First-principles data

2H-WSSe by DFT-LDA → calculated smallest direct gap 1.642 eV; vs experiment: WSSe (alloy, P63/mmc): optical gap 1.77 eV (1 layer, micro-photoluminescence peak)
trigonal GeSi2C2Sn (P3m1), In_Si defect (site 2 of 4), site fraction 1/12 by r2SCAN meta-GGA → D(E) averaged from about 0.4 eV below to about 0.4 eV above E_F 0.113 states/eV per atom
ScNbN2Br2, free-standing 2D crystal by DFT (PBE) (remark: doubtful) → IP 6.88 eV
orthorhombic BaCl2(001) slab, 9.4 Å thick layer by r2SCAN meta-GGA → calculated band-gap energy 6.01 eV
monoclinic SnBiSbTe4 (C2/m), free-standing 2D crystal, 1-layer slab by r2SCAN meta-GGA (remark: doubtful) → EA 4.14 eV
Heusler TiCo2Sn(110) slab (Fm-3m), 6.4 Å thick layer by DFT (PBEsol) → surface energy 1.82 J/m2
cesium tungsten chloride Cs2WCl6, thin film exposing the (110) face, with a thickness of about 7 Å by r2SCAN meta-GGA → work function φ 4.20 eV
cubic ReSTe (F-43m) by DFT (PBE) → lattice parameter a 10.19 Å, calculated density 8.679 g/cm3, mean nearest-neighbor separation 2.509 Å, minimum interatomic distance 2.344 Å; vs experiment: a = 10.044 Å (296 K, diffraction)
Cd2HgS3 (I-4m2), Cl substituting for S (next to 4 Cd), 1 in 15 by r2SCAN meta-GGA → lattice parameter a 4.208 Å, c-axis lattice parameter 17.76 Å, mean dopant-site bond length (CN = 4) 2.792 Å, change in average atomic volume 2.030 %
Nb4WCN4 (P3m1), neutral O interstitial, 40-atom cell by DFT (PBEsol) → D(E) averaged from about 0.4 eV below to about 0.4 eV above E_F 0.232 states/eV per atom
orthorhombic Ga2Al2Sb3As (Fmm2) by DFT (PBE) (remark: doubtful: the gap is so narrow that the bands may be inverted) → hole conductivity effective mass (directional harmonic mean) 0.079 m0
h-MgO (P63/mmc), (10-10) surface, 9.1 Å film by DFT-LDA → calculated smallest direct gap 3.049 eV; vs experiment: bulk MgO (rock-salt, Fm-3m): band gap 7.8 eV (approximate)